| crystal | space group | system | method | remark | electron affinity [eV] | experiment |
|---|---|---|---|---|---|---|
| WMoSe4 | Cm | sheet, 2 layers | PBE+D3(BJ) | doubtful | 3.9 | - |
| ordered GeAs0.5P0.5 | - | sheet | DFT (LDA) | - | 4.2 | - |
| alpha-quartz SiO2 | P3221 | (0001) surface, 5.5 Å film | DFT (PBEsol) | - | 4.7 | SiO2 (amorphous): electron affinity 0.9 eV (298 K) |
| GaLiSSe | Pmn21 | (1 0 0) surface plane, 3.9 Å film | DFT (PBE) | - | 3.4 | - |
| tetragonal SiS2 | - | (1 1 0) surface plane, 13.4 Å film | hybrid DFT (HSE06) | - | 4.0 | - |
| orpiment (As2S3) | P21/c | sheet, 2 layers | r²SCAN+D3(BJ) | - | 3.7 | - |
| rhombohedral Sb2Se3 | R-3m | sheet, 2 layers | PBE+D3(BJ) | - | 4.9 | Sb2Se3 (Pnma): electron affinity 4.15 eV |
| sphalerite (ZnS) | - | (1 1 0) surface plane, 5.7 Å film | DFT (r2SCAN) | - | 3.4 | electron affinity 3.8 eV ((110) face, photoemission ionisation energy minus band gap) |
| wurtzite GaAs | P63mc | (10-10) surface, 10.4 Å film | DFT (LDA) | - | 4.1 | GaAs (F-43m): electron affinity 4.07 eV (300 K) |
| HgK4P2 | R-3m | (11-20) surface plane, 14.0 Å film | DFT (PBEsol) | - | 2.2 | - |
| rutile TiO2 | - | (1 0 0) surface plane, 11.6 Å film | hybrid DFT (HSE06) | - | 5.1 | TiO2 (rutile, P42/mnm): electron affinity 3.9 eV (approximate) |
| Cd3SSeTe | Imm2 | (100) surface, 4.4 Å film | DFT (PBEsol) | - | 3.8 | - |